{"compound": "TiNbO4", "space_group": "I-4m2", "method": "DFT (r2SCAN)", "net spin moment [μB/atom]": 0.13}
{"compound": "K2NaCl3", "space_group": "I4/mmm", "method": "HSE06@PBE", "computed minimum direct band gap [eV]": 6.147}
{"compound": "IrCo₂Ni", "space_group": "Pmmm", "system": "under +3.6% shear between [010] and [001]", "method": "DFT (PBE)", "remark": "not the ground state", "computed electronic band gap [eV]": 0.00}
{"compound": "zincblende gallium arsenide", "experimental value": "volume = 22.59 Å³/atom (diffraction)", "method": "MS2", "V/N [Å³ per atom]": 23.0}
{"compound": "silicon carbide", "space_group": "P6₃/mmc", "system": "uniaxial strain ∥ [112̄0]: +2%", "experimental value": "unstrained SiC (3C (zinc blende), F-43m): highest zone-centre phonon = 797.5 cm⁻¹ (292 K, FTIR reflectance)", "method": "CHGNet 0.3.0 (machine-learned potential)", "remark": "without LO-TO splitting", "highest Γ-point phonon frequency [cm⁻¹]": 652}
{"compound": "Zn₇S₆Se", "space_group": "Imm2", "system": "-1% (001) biaxial strain", "method": "MACE-MPA-0 (machine-learned potential)", "strain energy per atom [meV per atom]": 0.994, "mean biaxial stress (tension positive) [GPa]": -0.775}
{"compound": "CdMnSe2", "space_group": "Cm", "method": "DFT (PBEsol)", "remark": "doubtful", "m_h* (harmonic average over directions) [m_e]": 0.403}
{"compound": "indium monoselenide", "system": "two-dimensional (2D) nanosheet", "method": "DFT (PBE)", "mean 2D Young's modulus [N/m]": 45.91}
{"compound": "MoZr₂Se₆", "space_group": "C2/m", "method": "rVV10", "remark": "not the ground state", "avg. NN distance at the Zr site (6 neighbors) [angstrom]": 2.708}
{"compound": "LiCo₂Sn", "space_group": "Fm3̄m", "system": "at the lattice parameters of LiPd₂Sn", "method": "DFT (PBEsol)", "average band velocity magnitude at E_F [10⁵ m/s]": 2.286, "maximum spin magnetic moment on a single atom [μ_B]": 0.000}
{"compound": "zincblende cadmium sulfide", "space_group": "F4̄3m", "system": "-3% (001) biaxial strain", "experimental value": "unstrained CdS (F-43m): volume = 24.81 Å³/atom (diffraction)", "method": "Stillinger-Weber (force field)", "V/N [Å³ per atom]": 23.8}
{"compound": "ZnTe", "space_group": "P6422", "method": "PET-MAD-S 1.6 (machine-learned potential)", "ΔE relative to the ZB phase [meV per atom]": 164.7}
{"compound": "Zr₁₀CrSb₅", "space_group": "I422", "system": "uniaxial strain ∥ [110]: +1%", "method": "DFT (PBEsol)", "V/N [Å³ per atom]": 21.1}
{"compound": "ordered Ge₀.₇₅Si₀.₂₅", "space_group": "P6₃mc", "method": "PBE0", "computed electronic band gap [eV]": 1.52}
{"compound": "CoPdNi₂", "space_group": "Pmm2", "system": "+1.2% (010) biaxial strain", "method": "DFT (PBEsol)", "net spin moment [μB/atom]": 0.87}
{"compound": "Pt2MnGa", "space_group": "Fm-3m", "method": "RPBE", "N(E) within ~0.2 eV of E_F [states/eV per atom]": 0.504, "average band velocity magnitude at E_F [10⁵ m/s]": 6.586, "spin polarization near the Fermi level [%]": -15.22, "maximum spin magnetic moment on a single atom [μ_B]": 3.739}